RbAsCl6 (R-3m) / r2SCAN+rVV10 / volume 26.5 Å^3/atom
HgPdV2S4 (C2/m) / DFT (PBEsol) / formation energy -0.69 eV/atom
MnSc2S4 (Fd-3m) / r2SCAN+rVV10 / formation energy -1.91 eV/atom
RaTiO3 (R-3) / r2SCANh / calculated VBM–CBM gap 4.59 eV
YCu3Al4O12 (Ia-3) / DFT (r2SCAN) (remark: the magnetic order is undecided) / magnetization M 0.30 Bohr magnetons per atom
MoBr3 (Pmmn) / r2SCAN+rVV10 / formation energy -0.77 eV/atom [experiment: MoBr3 (phase not stated): formation enthalpy -283.7 kJ/mol (298.15 K, equilibrium measurements)]
Sc3Be3Ge2Si (P-6m2) / DFT (r2SCAN) / magnetization M 0.00 Bohr magnetons per atom
C5H4OS2 (P21) / r2SCAN+D4 / crystal density 1.58 g/cm^3 / formation energy ΔE_cp relative to the most competing phases 288 meV atom⁻¹
MnSe (Cmcm) / DFT (PBE) / volume 23.3 Å^3/atom [experiment: MnSe (P63mc): volume 24.70 Å³/atom (diffraction)]
TlFeF4 (P-62m) / r2SCAN+U+rVV10 / crystal density 5.91 g/cm^3
Na4LiF5 (Imm2) / DFT (r2SCAN) / crystal density 2.82 g/cm^3 / formation energy ΔE_cp relative to the most competing phases 29 meV atom⁻¹ / E_coh 3.99 eV/atom
BHS (Cc) / DFT (r2SCAN) / formation energy -0.35 eV/atom
LiMgN (P3m1) / DFT (r2SCAN) / magnetization M 0.00 Bohr magnetons per atom
Pt4Se3Br2 (C2/c) / r2SCAN+rVV10 / crystal density 9.47 g/cm^3 / formation energy ΔE_cp relative to the most competing phases 48 meV atom⁻¹ / E_coh 4.26 eV/atom
UNb2B4 (Immm) / DFT (r2SCAN) / magnetization M 0.00 Bohr magnetons per atom
TcMn6Ir6 (Immm) / DFT (r2SCAN) / crystal density 14.65 g/cm^3 / formation energy ΔE_cp relative to the most competing phases 41 meV atom⁻¹ / E_coh 5.66 eV/atom / DOS at the Fermi level 0.57 per eV per atom